{"formula": "ZrTaWC3", "sg": "P-3m1", "case": "-2.4% uniaxial strain along [1-100], other dimensions held", "xc": "rSCAN", "DOS within ~0.4 eV of EF [states/eV per atom]": 0.299}
{"formula": "beta-quartz silica", "case": "+1.5% biaxial strain in the (0001) plane", "xc": "GW (G0W0 from PBE)", "calculated electronic band gap [eV]": 8.62, "experiment": "unstrained SiO2 (P3221): optical gap = 9.65 eV (low-loss EELS onset)"}
{"formula": "orthorhombic ordered In1.5Al0.5BN3", "sg": "Amm2", "xc": "rev-vdW-DF2", "formation energy [eV/atom]": -0.02}
{"formula": "InP3", "sg": "R-3m", "case": "at 2 GPa", "xc": "PBE", "calculated electronic band gap [eV]": 0.00}